DFT results

With HSE, we obtain for Al3CaBO7 (space group P21/c) a calculated least direct gap of 6.47 eV, a density of 2.97 g/cm³ and an energy above competing phases of 69 meV/atom.
Calculations on AlFeCa2O6 (space group P21/c) with r2SCAN+U yield a calculated least direct gap of 0.94 eV.
Calculations on FeMgLaSrO6 (space group P21/m) with HSE yield a calculated least direct gap of 2.36 eV.
With HSE, we obtain for Cr4Ni3O9 (space group C2/c) a calculated least direct gap of 4.04 eV.
Calculations on Mg2BeAsCl3 (space group P-3m1) with HSE yield a calculated least direct gap of 2.44 eV.
Calculations on WTa2Bi2Cs2O12 (space group C2/m) with r2SCAN+rVV10 yield a calculated least direct gap of 3.44 eV.
With HSE, we obtain for AlLi2CsAs2 (space group Ibam) a calculated least direct gap of 2.13 eV and a calculated band gap with spin-orbit coupling of 2.05 eV.
Calculations on Sn2Cu2Co3Hf3Sc2Sb3 (space group R3m) with HSE yield a calculated least direct gap of 1.44 eV.
With HSE, we obtain for ferroelectric LiTaO3 (space group R3c) a calculated least direct gap of 5.41 eV. Experimentally, it has a smallest direct gap of 4.9 eV (298 K).
With HSE, we obtain for lanthanum tungsten nitride (space group C2/c) a calculated least direct gap of 3.52 eV, a calculated band gap with spin-orbit coupling of 3.46 eV, a density of 7.31 g/cm³ and an energy above competing phases of 22 meV/atom. Experimentally, LaWN3 (R3c) has a smallest direct gap of 2.2 eV (powder) and a band gap of 1.2 eV (powder).
With HSE, we obtain for calcite-type magnesium carbonate a calculated least direct gap of 7.77 eV, a density of 3.00 g/cm³ and an energy above competing phases of -124 meV/atom. When it is measured, the density is 3 g/cm³ (magnesite).
With HSE, we obtain for ScBe3N3 (space group P63/mmc) a calculated least direct gap of 3.63 eV.
Calculations on InAlF4 (space group I4/mcm) with HSE yield a calculated least direct gap of 4.05 eV and a calculated band gap with spin-orbit coupling of 3.71 eV.
Calculations on zinc tetrafluoroberyllate (space group I41/amd) with PBE0 yield a calculated least direct gap of 8.95 eV and a density of 4.15 g/cm³.
Calculations on Ti2NdLiO6 (space group Pmc21) with HSE (remark: 4f levels left out) yield a calculated least direct gap of 4.82 eV and a calculated band gap with spin-orbit coupling of 4.72 eV.
With HSE, we obtain for cesium oxide (space group Fd-3m) a calculated least direct gap of 2.29 eV and a calculated band gap with spin-orbit coupling of 2.19 eV. In the lab, Cs2O (R-3m) shows a smallest direct gap of 2.2 eV (powder, 4.2 K, optical absorption) and a band gap of 2.0 eV.
Calculations on MgSr2TeO6 (space group I4/m) with r²SCAN yield a calculated least direct gap of 3.55 eV.
With HSE, we obtain for Ta2Cd4O9 (space group Cc) a calculated least direct gap of 3.89 eV and a calculated band gap with spin-orbit coupling of 3.86 eV.
With HSE, we obtain for Mg3TeSe2 (space group Cmcm) a calculated least direct gap of 2.03 eV and a calculated band gap with spin-orbit coupling of 1.92 eV.
Calculations on Ta2Sm2O7Cl2 (space group C2/m) with r²SCAN (remark: 4f levels left out) yield a calculated least direct gap of 3.75 eV.
With r2SCAN+rVV10, we obtain for PtSr4BO3N (space group Imm2) a calculated least direct gap of 1.04 eV and a calculated band gap with spin-orbit coupling of 0.20 eV.
With HSEsol, we obtain for Th2NaP3 (space group Immm) a calculated least direct gap of 0.72 eV, a calculated band gap with spin-orbit coupling of 0.65 eV, a density of 6.34 g/cm³ and an energy above competing phases of 68 meV/atom.
With HSEsol, we obtain for WSc2N4 (space group Pnma) a calculated least direct gap of 3.13 eV, a calculated band gap with spin-orbit coupling of 3.09 eV, a density of 6.15 g/cm³ and an energy above competing phases of 60 meV/atom.
With HSE, we obtain for NiMnF8 (space group C2/m) a calculated least direct gap of 1.04 eV.
With HSE, we obtain for fluorite calcium fluoride a calculated least direct gap of 9.80 eV. When it is measured, the smallest direct gap is 11.7 eV (fluorite, single crystal, Γ15-Γ1 interband transition, above exciton peak, reflection spectra).
Calculations on Al7Mg2Li3Sb4Te8 (space group P1) with HSE yield a calculated least direct gap of 1.99 eV and a calculated band gap with spin-orbit coupling of 1.82 eV.
With HSE, we obtain for lanthanum beryllate (space group C2/c) a calculated least direct gap of 5.72 eV and a calculated band gap with spin-orbit coupling of 5.69 eV.
With HSE, we obtain for Nb2Mg2O7 (space group C2/m) a calculated least direct gap of 5.28 eV, a density of 3.88 g/cm³ and an energy above competing phases of 37 meV/atom.
With HSE, we obtain for VO2(OH)·H2O (space group Pc) a calculated least direct gap of 3.76 eV.
With HSE, we obtain for In3As5O12 (space group I-43m) a calculated least direct gap of 3.71 eV and a calculated band gap with spin-orbit coupling of 3.71 eV.
Calculations on GaLiCs2As2 (space group Cmce) with HSE06+D3 yield a calculated least direct gap of 1.47 eV, a calculated band gap with spin-orbit coupling of 1.34 eV, a density of 5.13 g/cm³ and an energy above competing phases of -56 meV/atom.
Calculations on MgCuTeI (space group P-421m) with HSE yield a calculated least direct gap of 2.70 eV and a density of 4.55 g/cm³.